## KInSe2 (space group I-42d)
LDA results
remark: doubtful: it relaxed to a cell whose proportions differ from the given one's by over 8%
formation energy: -0.85 eV per atom

## NaCuCoTeSe (space group P3m1)
PET-OMat-S (machine-learned potential) results
formation energy: -0.30 eV per atom

## CsInBiH (space group P3m1)
BLYP results
formation energy: -0.30 eV per atom

## Hf2AlSi2 (space group Immm)
SCAN+rVV10 results
remark: doubtful: it includes the strain energy of another functional's geometry
formation energy: -0.65 eV per atom

## Ta3MnFe2 (space group P4/mmm)
TM results
formation energy: -0.21 eV per atom

## TaPd7 (space group Fm-3m)
LDA results
remark: doubtful: it includes the strain energy of another functional's geometry
formation energy: -0.26 eV per atom

## CsRbK4Br6 (space group C2/m)
HSE06 results
formation energy: -1.93 eV per atom

## BaSrTl4Se4 (space group P2/m)
r2SCAN+rVV10 results
formation energy: -1.20 eV per atom

## La6LuGaO (space group F-43m)
LAK results
remark: doubtful: it includes the strain energy of another functional's geometry
formation energy: -0.72 eV per atom

## stannite-type copper zinc tin selenide
SCAN+rVV10 results
remark: doubtful: it includes the strain energy of another functional's geometry
formation energy: -0.40 eV per atom
observed: Cu2ZnSnSe4 (I-4): formation enthalpy = -392 kJ/mol (calorimetry of direct synthesis from the elements)

## Zn5SnSe4Te2 (space group Pmm2)
PBEsol results
formation energy: -0.13 eV per atom

## FeMgIn3 (space group Pm-3m)
HSE06 results
remark: not the ground state; doubtful: it includes the strain energy of another functional's geometry
formation energy: 0.53 eV per atom

## C10H6Cl2CuI4N2 (space group P-1)
vdW-DF2 results
remark: doubtful: it includes the strain energy of another functional's geometry
formation energy: -0.13 eV per atom

## Pb3SnS4 (space group Pmn2_1)
PET-MAD-S 1.6 (machine-learned potential) results
formation energy: -0.64 eV per atom

## IrRu3Ge4 (space group R3)
PBEsol results
formation energy: -0.28 eV per atom

## molybdenum(IV) telluride (space group P6_3mc)
LDA results
remark: doubtful: it includes the strain energy of another functional's geometry
formation energy: -0.09 eV per atom
observed: MoTe2 (P21/m): formation enthalpy = -84 kJ/mol (powder, 298.15 K, quoted from O'Hare and Hope)